Within DFT (r2SCAN), 2H-zinc sulphide (remark: without LO-TO splitting) is found to have a highest optical phonon frequency at Γ of 342 1/cm. When ZnS (F-43m) is measured, the highest zone-centre phonon is 278 cm⁻¹ (at 16 K, by Raman scattering).
Within SevenNet-l3i5 (machine-learned potential), yttrium orthoaluminate (P3m1, trigonal) (remark: without LO-TO splitting) is found to have a highest optical phonon frequency at Γ of 744 1/cm.
Within DFT-PBEsol, Al<sub>3</sub>PAs<sub>2</sub> (Imm2, orthorhombic) (pressurized to 1.5 GPa) (remark: without LO-TO splitting) is found to have a highest optical phonon frequency at Γ of 428 1/cm.
Within r2SCAN+SOC, a 2D sheet of In<sub>2</sub>TeSe (remark: without LO-TO splitting) is found to have a highest optical phonon frequency at Γ of 212 1/cm.
Within RPBE, SiGe<sub>7</sub> (Pmm2, orthorhombic) (remark: without LO-TO splitting) is found to have a highest optical phonon frequency at Γ of 363 1/cm.
Within DFT-PBE, HfWO<sub>5</sub> (Pmn2<sub>1</sub>, orthorhombic) (remark: without LO-TO splitting) is found to have a highest optical phonon frequency at Γ of 951 1/cm.
Sn<sub>2</sub>GePb<sub>5</sub> (Pmm2, orthorhombic) was studied in DFT-PBE (remark: without LO-TO splitting), where its highest optical phonon frequency at Γ equals 173 1/cm.
Within DFT-PBEsol, titanium nitride (lattice parameters set to ZrN values) (remark: without LO-TO splitting) is found to have a highest optical phonon frequency at Γ of 269 1/cm.